- V2RuN (P63/mmc), neutral N vacancy: r²SCAN vacancy-induced change in total magnetic moment 1.52 Bohr magnetons
- BeSnAsP (Cc): r²SCAN+rVV10 V/N 20.8 Å^3/atom
- Sc2CuAl3 (R-3m): GGA-PBEsol enthalpy of formation -0.49 eV atom⁻¹
- Cr7OsN16 (Pm): r²SCAN site magnetic moment (max.) 1.24 Bohr magnetons, magnetic polarization J 0.02 T, modulus of the electron spin polarization P(E_F) 0.00 %
- La3Rh4P4 (Immm): r²SCAN enthalpy of formation -1.34 eV atom⁻¹
- Ba2Mg2P3 (C2/m): HSE theoretical E_g^dir 0.97 eV
- Pd6B (C2/c), (001) surface plane: RPBE RPBE E_ads(O2, molecular) -0.17 eV
- Hf2Ti3N4 (P-3m1): r²SCAN magnetic moment per atom 0.00 μB/atom
- Mg24Zn8Te31Se (R3m): HSEsol enthalpy of formation -0.90 eV atom⁻¹
- ordered Hg0.5Cd0.25Zn0.25S (I-42m), element: Cd: r²SCAN, with a core hole mean Cd 3d5/2 BE (with core hole) 404.27 eV, span of 3d5/2 XPS binding energies over all cadmium sites 0.00 eV
- ErMn2O5 (Pbam): r²SCAN+U V/N 10.8 Å^3/atom [experiment: volume 10.78 Å³/atom (diffraction)]
- HfTiCN (R3m): r²SCAN crystal density 9.55 g/cm3, ΔE vs. competing phases 52 meV/atom, cohesive energy (E_coh) 7.37 eV atom⁻¹, DOS at the Fermi level 0.30 per eV per atom
- CaAg2Se2 (P-3m1), (10-11) surface plane: r²SCAN+rVV10 depth of the conduction band minimum below the vacuum level in semilocal DFT 4.01 eV, ionisation energy I at the semilocal level 5.02 eV
- K2PbO3 (Cmc21), start: r²SCAN: G₀W₀@r²SCAN lowest direct r2SCAN+G0W0 bandgap 3.57 eV, difference between the direct and fundamental band gaps (G0W0 from r2SCAN) 0.02 eV
- ReNi2 (Immm): r²SCAN, with faces that a learned potential relaxed and DFT didn't E_f (5 nm NP, from slabs relaxed by MLIP, not DFT) 0.292 eV atom⁻¹
- La2Ga6Al (P-3m1), point defect H_{i}: r²SCAN binding energy E_b of one inserted H atom -0.44 eV, excess volume of the cell with one added H atom over the pristine cell 4.9 Å^3, change in total magnetic moment of the cell on adding one H atom 0.00 Bohr magnetons
- Ag16Al8B8OS31 (P1): B3LYP enthalpy of formation -0.70 eV atom⁻¹
- La2Al3Si (Pmm2): r²SCAN V/N 24.3 Å^3/atom
- Ag8GaAl2 (C2/m), (100) surface plane: r²SCAN specific surface energy 0.99 J/m2
- ordered Al2CTe0.125S0.875 (I-4): a fit to the RPA's screening (on r²SCAN's bands) inverse screening length 1.28 Å⁻¹
- tetragonal SrMoO4: r²SCAN (001) surface energy (lowest-energy termination) 0.523 J/m2
- GeVF5 (C2/c): HSE theoretical E_g^dir 3.15 eV, theoretical electronic band gap E_g with SOC included 3.09 eV
- Cd2GaBi5 (Cm): GGA-PBEsol magnetic moment per atom 0.00 μB/atom
- Hg2ZnO3 (Cmc2_1): r²SCAN V/N 15.4 Å^3/atom
- AgCuHgSnTe4 (I-4), (114) surface plane: r²SCAN+rVV10 specific surface energy 0.46 J/m2
- La3NS3 (Pnma): r²SCAN+D4 bulk modulus K 58 GPa
- UC5O6N2H2 (C2/c): r²SCAN+rVV10 exfoliation energy E_exf (dispersion term omitted) 3.1 meV/Å²
- Cu2ScO4 (C2/c), neutral O vacancy, O-rich: r²SCAN formation enthalpy 2.17 eV
- Sc2Os5B4 (Pbam): r²SCAN crystal elongation from the Wulff construction 1.04, Wulff shape flatness 1.19, relative area of the most exposed facet family in the Wulff construction 37 %, area-averaged γ of the equilibrium crystal shape (ECS) 2.463 J/m2, E_f of a 5 nm nanoparticle -0.293 eV atom⁻¹, equilibrium morphology sphericity 0.93
- Ge8Si15CS48 (P1): r²SCANh theoretical electronic band gap E_g with SOC included 2.68 eV, crystal density 2.62 g/cm3, ΔE vs. competing phases 98 meV/atom
- LiTaPd6 (P4/mmm): r²SCAN bulk modulus K 159 GPa
- SrPb3O4 (P-62c), (10-10) surface plane: r²SCAN ionisation energy 5.60 eV